With DFT (PBE), we obtain for ZrSnHf2Si4O16 (Immm) (-1.2% biaxial strain in the (001) plane) a longest Hf bond length in the first coordination shell of 2.087 Å and a (001) out-of-plane strain of 0.856 %.
Calculations on SnS (Pnma) ((100)-plane biaxial strain: +3%) with HSE06@PBE yield a theoretical bandgap of 1.4 eV. Measurements on unstrained SnS (herzenbergite, Pnma) find a band gap of 1.1 eV (indirect).
With DFT (PBE), we obtain for MnN (P63/mmc) (remark: not the ground state) an atomic volume of 8 Å3/atom.
With DFT (PBEsol), we obtain for Mg2CeLa (Fm-3m) (+1% biaxial strain in the (001) plane, other dimensions held) a mean magnitude of the group velocity on the Fermi surface of 1.096 10⁵ m/s, a maximum atom-resolved spin moment of 0.816 Bohr magnetons, a strain-induced change in total energy of 1.326 meV/atom and an average in-plane stress (tensile positive) of 0.756 GPa.
With DFT (PBEsol), we obtain for Heusler MnNi2Al a formation enthalpy of -0.4 eV atom⁻¹. Measurements on MnNi2Al (alloy, Pm-3m) find a formation enthalpy of -128 kJ/mol (high-temperature direct reaction calorimetry).
With DFT (PBE), we obtain for Nb2CN (Imma) (ε_[100] = +0.5%, uniaxial) an atomic volume of 11 Å3/atom.
Calculations on HfSn3S8 (I-42m) with AM05 (remark: doubtful: it includes the strain energy of another functional's geometry) yield a formation enthalpy of -0.5 eV atom⁻¹.
Calculations on RuCoCu4Al6 (P2/m) with DFT-LDA yield a density of electronic states g(E) within roughly 0.4 eV on either side of the Fermi level of 0.432 states/eV per atom.
With PET-OMat-S (machine-learned potential), we obtain for L12 Pd3Sn (Pm-3m) an atomic volume of 16 Å3/atom. In experiments on it, the volume is 15.61 Å³/atom (diffraction).
Calculations on TiTaC2 (P2/m) (+1.5% axial strain along [001] at fixed cross-section) with DFT (PBEsol) yield a density of electronic states g(E) within roughly 0.4 eV on either side of the Fermi level of 0.288 states/eV per atom, a strain-induced change in total energy of 4.006 meV/atom and a uniaxial stress (tension positive) of 8.305 GPa.
With DFT (PBEsol), we obtain for TaNbAsP (Cm) (ε_[010] = -1.5%, uniaxial) a strain-induced change in total energy of 2.922 meV/atom and a uniaxial stress (tension positive) of -3.726 GPa.
Calculations on ordered Cs0.5Li1.5S (P-3m1) (+2% equibiaxial strain in (0001), other strain components zero) with HSE06@PBE yield a theoretical bandgap of 3.5 eV.
With DFT (PBEsol), we obtain for Sr2FeO3Cl (P4/nmm) (+3% axial strain along [110] at fixed cross-section) a net magnetic moment μ of 0.6 Bohr magnetons per atom.
Calculations on Al3AsSb2 (P3m1) ((10-10)-plane biaxial strain: -1%) with GW (G0W0 from PBE) yield a theoretical bandgap of 1.1 eV.
Calculations on MgZn2S3 (P3m1) ((0001)-plane biaxial strain: +3%) with DFT-LDA yield a lowest zone-center optical phonon frequency (negative if imaginary) of 62.86 cm-1.
With DFT (PBEsol), we obtain for Sc5BN6 (P3m1) a formation enthalpy of -1.5 eV atom⁻¹.